Simulation summary

Within PET-OMat-S (machine-learned potential), CoAl₃N (R3m) is found to have an average volume per atom of 13 Å³ per atom.
SnSi₃O₈ (C2) (biaxially strained by -1% in the (001) plane) was studied in rigid-ion Morse (force field), where its average volume per atom equals 14 Å³ per atom.
SnMoS2Se2 (P3m1) was studied in PBE+D3(BJ), where its average volume per atom equals 21 Å³ per atom.
Within PBE, InScN₂ (R3̄m) (biaxially strained by +3% in the (101̄0) plane) is found to have an average volume per atom of 13 Å³ per atom.
Within SevenNet-l3i5 (machine-learned potential), VTiSi₄ (Amm2) (biaxially strained by -1.2% in the (010) plane) is found to have an average volume per atom of 14 Å³ per atom.
In experiments on NbN (Fm-3m), the volume is 10.50 Å³/atom (diffraction). Within MS2, NbN (niobium nitride) (P6₃mc) is found to have an average volume per atom of 13 Å³ per atom.
In the lab, Re (P63/mmc) at ambient pressure shows a volume of 14.71 Å³/atom (diffraction). Within LDA, hcp rhenium (external pressure of 5 GPa) is found to have an average volume per atom of 14 Å³ per atom.
NbRb₃O₈ (I4̄2m) was studied in MACE-MPA-0 (machine-learned potential), where its average volume per atom equals 18 Å³ per atom.
Within PBEsol, Zn3STe2 (C222) (-2.4% biaxial strain in the (001) plane) is found to have an average volume per atom of 24 Å³ per atom.
Within PBEsol, BAl₃P₂As₂ (Pmm2) is found to have an average volume per atom of 19 Å³ per atom.
BiRuLa2O6 (R3) (at 2.5 GPa) was studied in vdW-DF-C09, where its average volume per atom equals 14 Å³ per atom.
Experimentally, LiO (P63/mmc) has a volume of 8.47 Å³/atom (diffraction). Within PET-OMAD-S+D3(BJ) (machine-learned potential), hexagonal lithium peroxide is found to have an average volume per atom of 8 Å³ per atom.
ScAsO4 (I-4) was studied in PBE, where its average volume per atom equals 23 Å³ per atom.
Within PBE+D3(BJ), MoWS₃Se (P3m1) (biaxially strained by -0.8% in the (0001) plane) is found to have an average volume per atom of 18 Å³ per atom.
Within PBE+U, Gd2Rh3Ga9 (Cmcm) is found to have an average volume per atom of 17 Å³ per atom.
As measured, SiO2 (P3121) has a volume of 12.58 Å³/atom (298 K, diffraction). Within PBEsol, α-quartz SiO2 (P3121) is found to have an average volume per atom of 12 Å³ per atom.
Within PBEsol, RuZrN₂ (R3̄m) is found to have an average volume per atom of 10 Å³ per atom.
In the lab, Pt3Mn (Pm-3m) at ambient pressure shows a volume of 14.80 Å³/atom (diffraction). Within PBEsol, Cu3Au-type Pt₃Mn (external pressure of 12 GPa) is found to have an average volume per atom of 14 Å³ per atom.
Experimentally, unstrained Si (Fd-3m) has a volume of 20.02 Å³/atom (diffraction). Within modified Tersoff (force field), Si (silicon) (C2/m) (biaxially strained by -0.8% in the (001) plane) is found to have an average volume per atom of 21 Å³ per atom.
In experiments on ZrO2 (P21/c), the volume is 11.88 Å³/atom (diffraction). Within PBE, anatase-type ZrO2 (I41/amd) is found to have an average volume per atom of 15 Å³ per atom.
Within PBEsol, Mn₂Cu₂PAs (P4mm) is found to have an average volume per atom of 13 Å³ per atom.
Within r2SCAN, SnSi₅Ge₆ (P3m1) (biaxially strained by +1.5% in the (0001) plane) is found to have an average volume per atom of 23 Å³ per atom.
YNa₂Te₂F (Cmmm) was studied in SevenNet-0 (machine-learned potential), where its average volume per atom equals 29 Å³ per atom.
Experiment gives unstrained IrO2 (P42/mnm) a volume of 10.68 Å³/atom (diffraction). rutile-type iridium oxide (-2.4% strain applied along the [100] axis) was studied in PBE, where its average volume per atom equals 11 Å³ per atom.